Experimentally, unstrained AgC5N6H3 (P21/c) has a volume of 10.72 Å³/atom (273 K, diffraction). We ran DFT (LDA) on AgC5N6H3 [No. 14] (ε_[001] = +1.2%, uniaxial) and found that its mean atomic volume is 9.7 Å^3/atom.